Computed values

| Formula | Symmetry | System | Functional | Remark | Result | measured |
|---|---|---|---|---|---|---|
| tetragonal HfVN2 | P4/mmm | - | MACE-MPA-0 (machine-learned potential) | without LO-TO splitting | highest-frequency Γ mode without LO–TO splitting 465 cm⁻¹ | - |
| tetragonal silver monoxide | P4_2/mmc | +1.6% biaxial strain parallel to (001), zero out-of-plane strain | PBE | without LO-TO splitting | highest-frequency Γ mode without LO–TO splitting 421 cm⁻¹ | - |
| trigonal CdZn3SeTe3 | P3m1 | under 4.5 GPa pressure | PBEsol | - | min. optical phonon freq. at Γ (imag. as negative) 18.96 cm⁻¹ | - |
| CdNi3O4 | Pm-3m | -0.5% uniaxial strain along [111] | PBE | doubtful | net magnetic moment μ 0.74 Bohr magnetons per atom | - |
| Ta2W3CN4 | Cm | - | PBEsol | - | ρ 15.79 g/cm3; mean distance to the closest neighbouring atom 2.181 Å; a 7.586 Å; unit-cell edge length b 2.894 Å; cell length c 9.902 Å; β (conventional cell) 108.3 degrees | - |
| hexagonal LaAu2 | P6/mmm | - | PBEsol | doubtful | mean distance to the closest neighbouring atom 2.921 Å; mean distance between the gold site and the 3 closest atoms 2.744 Å | - |
| orthorhombic AlB3N4 | Amm2 | - | MACE-MPA-0 (machine-learned potential) | doubtful: it includes the strain energy of another functional's geometry | formation enthalpy -0.91 eV per atom | - |
| Ag2CuSn | P21/m | +1% uniaxial strain along [001] | PET-OMat-S (machine-learned potential) | - | volume per atom 17.9 Å³/atom | - |
| tetragonal BaMnSb2 | I4/mmm | - | PBE | not the ground state | volume per atom 30.9 Å³/atom | volume 31.22 Å³/atom (diffraction) |
| TiPtSTe3 | - | two-dimensional structure | PBE | - | DOS near E_F (about ±0.2 eV) 0.244 states/eV per atom | - |
| hexagonal Ti3SeS2 | P-6m2 | - | PBE | - | a 3.317 Å; cell length c 9.849 Å; ρ 5.073 g/cm3; mean distance to the closest neighbouring atom 2.503 Å; distance from sulfur to the closest atom in its first coordination shell 2.484 Å; longest S bond length in the first coordination shell 2.496 Å | - |
| tetragonal Al3PAs2 | I-4m2 | uniaxially strained by +1.5% along [100] | HSE06@PBE | - | calculated direct band gap 2.411 eV | - |